First-principles data

formula  symmetry  system  method  remark  volume [Å³/atom]  lab value
cubic HfPbO3  -  -  PBE  -  14.2  HfPbO3 (Pbam): volume = 13.97 Å³/atom (diffraction)
monoclinic VCu2LiF7  No. 15  -  PBE+U  -  13.1  -
trigonal Al2AsSb  No. 156  -  PET-MAD-S 1.6 (machine-learned potential)  -  26.2  -
hcp Sc  -  -  SevenNet-0 (machine-learned potential)  -  24.6  volume = 24.81 Å³/atom (diffraction)
monoclinic AlBNSb  No. 8  uniaxial [010] strain of -0.75%  PBEsol  -  15.5  -
hcp Ti  -  external pressure of 4 GPa  MACE-MPA-0 (machine-learned potential)  -  16.8  Ti (P63/mmc) at ambient pressure: volume = 17.64 Å³/atom (diffraction)
monoclinic Nb2TiHfN4  No. 10  +1.5% equibiaxial strain in (001)  r2SCAN  -  10.8  -
Ca3Hf3Ge2C2  P-4m2  -  PBEsol  -  19.1  -
tetragonal WLa2O6  No. 121  +1% equibiaxial strain in (001)  PBEsol  -  16.5  unstrained WLa2O6 (Pmn21): volume = 15.04 Å³/atom (298 K, diffraction)
trigonal ZrHfMg2Si2  No. 164  -  SevenNet-l3i5 (machine-learned potential)  -  18.2  -
trigonal HgCdTe2  No. 156  -  PET-MAD-S 1.6+D3(BJ) (machine-learned potential)  -  34.7  -
monoclinic Os2P2NI  No. 7  -  LDA  -  15.5  -
tetragonal MoWGeSi3  No. 99  -  PBE  -  14.1  -
AuCuSnBi  P3m1  -2% biaxial strain in the (11-20) plane  r2SCAN  -  21.9  -
cubic Cd3ZnO4  No. 215  uniaxial [001] strain of +1.5%  r2SCAN  -  15.2  -
MnGeO3  R3c  at 5 GPa  PBEsol  not the ground state  9.8  MnGeO3 (Pbca) at ambient pressure: volume = 12.20 Å³/atom (diffraction)
tetragonal Nb3Ta2CN4  No. 139  -  PET-MAD-S 1.6 (machine-learned potential)  -  10.9  -
rhombohedral HfSiC2  No. 160  -1% equibiaxial strain in (0001)  rev-vdW-DF2  -  13.0  -
NbSTe  P-6m2  P-6m2 order with 5% unlike pairs  PBE+D3(BJ)  -  21.8  -
tetragonal ZrSiS  No. 129  -  MACE-MPA-0 (machine-learned potential)  -  16.8  volume = 16.86 Å³/atom (diffraction)
monoclinic InAgPBr  No. 10  -  PBEsol  -  21.7  -
BiSb3Te6  R3m  -3% biaxial strain in the (0001) plane  PBE+D3(BJ)  -  31.0  -
trigonal Ge2SbAlSe5  No. 156  -1.6% equibiaxial strain in (0001)  rev-vdW-DF2  -  22.9  -
rhombohedral NiCoSi4  No. 166  uniaxial [0001] strain of -1.5%  PBEsol  -  12.5  -
wurtzite CdS  P63mc  -  r2SCAN  -  25.4  volume = 25.12 Å³/atom (diffraction)
monoclinic Au7InO4  No. 12  +3% equibiaxial strain in (100)  TPSS  -  18.7  -
orthorhombic NbZrN2  No. 74  uniaxial [100] strain of +0.5%  PBEsol  -  11.1  -
rock-salt CsF  Fm-3m  -  PBEsol  -  26.4  volume = 27.11 Å³/atom (diffraction)
K3Mo2Cl9  P63/mmc  +3.6% biaxial strain in the (0001) plane  MACE-MPA-0+D3(BJ) (machine-learned potential)  -  27.4  unstrained K3Mo2Cl9 (P63/m): volume = 25.91 Å³/atom (diffraction)
trigonal SnHfO4  No. 164  -  MACE-MPA-0 (machine-learned potential)  -  30.2  -
TiTa  P-3m1  -  PBE+D3(BJ)-ATM+SOC  -  17.5  -
4H-SiC  P63mc  +2.4% biaxial strain in the (0001) plane  Tersoff (force field)  -  10.5  unstrained SiC (R3m): volume = 10.33 Å³/atom (diffraction)